Calculated properties

MACE-MPA-0 (machine-learned potential) predicts that RuPtCoNi2Al3 (space group R3m) (1 + 1 superlattice) has a GH of 42.51 GPa, an E_VRH of 118.4 GPa, a stiffness matrix element C11 of 296.2 GPa, a stiffness matrix element C12 of 149.0 GPa, a stiffness matrix element C13 of 114.4 GPa and a stiffness matrix element C33 of 310.9 GPa.
rVV10 predicts that rhombohedral WS2 has a formation energy from the elements of -0.90 eV/atom. In experiments on WS2 (P63/mmc), the formation enthalpy is -259.4 kJ/mol (thermochemical tables).
r2SCAN predicts that Ba2CPNIBr (space group Cm) (1 + 1 superlattice) has a formation energy from the elements of -1.43 eV/atom.
PBEsol gives HfZrB (space group P2/c) (2 + 2 superlattice) a density of states within about 0.4 eV of the Fermi energy of 0.623 states/eV per atom.